Computed values

Crystal & Space group & Case & Functional & Optical absorption coefficient at 193 nm (HSE06 bands) [per μm] & HSE06 high-frequency dielectric constant in the independent-particle approximation & Constringence from HSE06 hybrid-functional bands & experiment \\
\hline
NiAs-type magnesium sulfide & - & wavelength: 193 & HSE06 with independent particles & 64.87 & 4.92 & 25.8 & MgS (rock-salt, Fm-3m): electronic permittivity 5.11 \\
CrO$_6$TiU & P312 & wavelength: 193 & HSE06 with independent particles & 78.14 & 4.97 & 20.7 & - \\
SrTiO$_3$ (strontium titanate) & R$\bar{3}$c & wavelength: 193 & HSE06 with independent particles & 94.60 & 4.65 & 20.8 & SrTiO3 (Pm-3m): electronic permittivity 6.1 (refractive index squared) \\
TeO$_2$ (tellurium dioxide) & Fdd2 & wavelength: 193 & HSE06 with independent particles & 61.97 & 3.98 & 27.1 & TeO2 (alpha, tetragonal paratellurite, P41212): electronic permittivity 5.38 (single crystal, along c, 300 K, FT-IR reflectance) \\